1. CrB-type YSi [Cmcm], -2.4% biaxial strain in the (100) plane: DFT-PBE electronic density of states near the Fermi level (within about 0.2 eV) 0.504 states/eV per atom, average v<sub>F</sub> 4.469 10⁵ m/s, strain energy per atom 15.11 meV/atom, mean in-plane normal stress in the tension-positive convention -4.816 GPa
2. demicheleite-(Cl) (bismuth sulfochloride) [Pnma], -1% biaxial strain in the (001) plane: DFT (LDA) calculated E<sub>gap</sub> 1.61 eV; vs experiment: unstrained BiSCl (Pnma): band gap 1.89 eV (experimental value quoted from Springer Materials)
3. ordered Ga<sub>0.625</sub>Al<sub>0.375</sub>N [Cm], +2.4% biaxial strain in the (001) plane: RPBE directionally averaged hole effective mass (harmonic mean) 0.491 m_0
4. GeSi<sub>5</sub> [P3m1], at 2 GPa: GLLB-SC calculated E<sub>gap</sub> 0.92 eV
5. Fe3CoPt4Ni4 [Pmm2], -1% uniaxial strain along [100]: EAM (force field) strain energy per atom 0.298 meV/atom, tension-positive uniaxial stress -0.776 GPa
6. GeSi3O8 [C2/m], -0.75% biaxial strain in the (100) plane: DFT-PBEsol electron effective mass 0.45 m_0
7. Sn4C3Ge [Amm2]: PET-OMAD-S (machine-learned potential) formation energy per atom 0.77 eV atom⁻¹
8. La<sub>2</sub>RuAlO<sub>6</sub> [P4/mmm]: DFT-PBEsol electronic density of states near the Fermi level (within about 0.2 eV) 0.347 states/eV per atom, spin polarization around the Fermi energy -7.07 %, maximum site-projected spin moment 0.206 Bohr magnetons